LDA run on In4ScAlN6 (P3m1), at 15 GPa finished: computed direct band gap = 0.902 eV
rev-vdW-DF2 run on arsenous iodide (R-3, no. 148), ε_[1-100] = -1.6%, uniaxial finished: electron band mass = 0.45 m_e
LDA run on CaCdF4 (P4/mmm, no. 123), +1.6% (100) biaxial strain (remark: doubtful; without LO-TO splitting) finished: ω_max(Γ) = 394 cm^-1
LDA run on tellurium-I, ε_[1-100] = -1.5%, uniaxial finished: volume = 31.9 Å^3/atom [expt.: unstrained Te (P3221): volume 33.77 Å³/atom (diffraction)]
MACE-MPA-0 (machine-learned potential) run on Sc5Y2N7 (C2/m, no. 12) finished: ΔE_f = -1.85 eV atom⁻¹
LDA run on cubic zirconium(IV) oxide, 12 GPa finished: volume = 10.2 Å^3/atom [expt.: ZrO2 (Fm-3m) at ambient pressure: volume 10.99 Å³/atom (diffraction)]
GGA-PBE run on Cr2Ni6As3 (Pmmn, no. 59) finished: net spin moment = 0.00 μB per atom
GGA-PBE run on SrCd3F8 (Pm-3m, no. 221) finished: computed bandgap = 3.34 eV
r²SCAN+rVV10 run on MoVSeTe3 (P3m1, no. 156) finished: net spin moment = 0.16 μB per atom
rSCAN run on Sc3Si2Cl (P-3m1, no. 164) finished: computed bandgap = 0.00 eV
GGA-PBEsol run on Sn2GeSiO8 (I-4) finished: frequency of the lowest Γ-point optical mode (negative values denote imaginary frequencies) = 97.80 cm^-1, one-third of the trace of the high-frequency dielectric tensor = 4.791, orientationally averaged refractive index in the long-wavelength limit = 2.189
MACE-MPA-0 (machine-learned potential) run on yttrium oxyorthosilicate (Cmcm, no. 63) finished: ΔE_f = -3.21 eV atom⁻¹ [expt.: Y2SiO5 (C2/c): formation enthalpy -2868 kJ/mol (high-temperature drop solution calorimetry)]